DFT results

Calculations on hexagonal LaFe2Ga in P63/mmc with MACE-MPA-0 (machine-learned potential) yield a volume of 19 Å³/atom.
With GGA-PBEsol, we obtain for tetragonal Mo10CuNiAl4 in I-42m a volume of 15 Å³/atom.
Calculations on orthorhombic ordered ZnSe0.125Te0.875 in Pmm2 with HSE06 hybrid DFT yield a volume of 28 Å³/atom.
Calculations on orthorhombic Au4InSn2Sb in Pmm2 with r2SCAN+rVV10 yield a volume of 22 Å³/atom.
Calculations on orthorhombic ordered Ga0.5Al0.5Bi in Pmm2 (+1.5% biaxial strain in the (001) plane) with BEEF-vdW yield a volume of 35 Å³/atom.
Calculations on cubic ScCu5 in F-43m with r2SCAN-L yield a volume of 13 Å³/atom.
Calculations on Ba7As3N2 in I4/mmm with r2SCAN meta-GGA yield a volume of 33 Å³/atom.
With HSE06 hybrid DFT, we obtain for Ni3AuInBi in P-6m2 a volume of 16 Å³/atom.
With PET-OMat-S (machine-learned potential), we obtain for hexagonal BaNiO3 in P63mc (-1% biaxial strain in the (10-10) plane) a volume of 13 Å³/atom. In experiments on unstrained BaNiO3 (P63mc), the volume is 13.20 Å³/atom (diffraction).
With rVV10, we obtain for triclinic C27H20OSe2 in P-1 a volume of 10 Å³/atom. In the lab, it shows a volume of 11.08 Å³/atom (298 K, diffraction).
With r2SCAN+D3(BJ), we obtain for tetragonal Fe8S4TeSe3 in I4mm a volume of 17 Å³/atom.
With BEEF-vdW, we obtain for tetragonal Ta4Ru5Al in P4/mmm a volume of 16 Å³/atom.
Calculations on monoclinic TaNb2Mo3 in P2/m (-1% biaxial strain in the (001) plane) with r2SCAN meta-GGA yield a volume of 17 Å³/atom.
With r2SCAN meta-GGA, we obtain for tetragonal CaTiO3 perovskite (+0.75% uniaxial strain along [110]) a volume of 11 Å³/atom. When unstrained CaTiO3 (I4/mcm) is measured, the volume is 11.76 Å³/atom (298 K, diffraction).
With vdW-DF, we obtain for monoclinic K3AsP2 in C2/c (+0.8% uniaxial strain along [100]) a volume of 35 Å³/atom.
Calculations on monoclinic Al2Ga2S5Se in C2 (-1.5% biaxial strain in the (001) plane) with GGA-PBEsol yield a volume of 18 Å³/atom.